Simulation summary

Sc3VO6 (R-3) was studied in PBEsol+U, where its wavenumber ν̃ of the most intense IR line equals 382 cm-1, its intensity of the strongest infrared line equals 1289 km/mol, its sum of infrared (IR) band intensities equals 10472 km/mol and its highest polar LO phonon frequency equals 718 cm-1.
monoclinic Ni3Mo2O11Te (C2/m, #12) was studied in r2SCAN+U, where its atomic volume equals 12.1 Å³ per atom. In experiments on it, the volume is 12.08 Å³/atom (293 K, diffraction).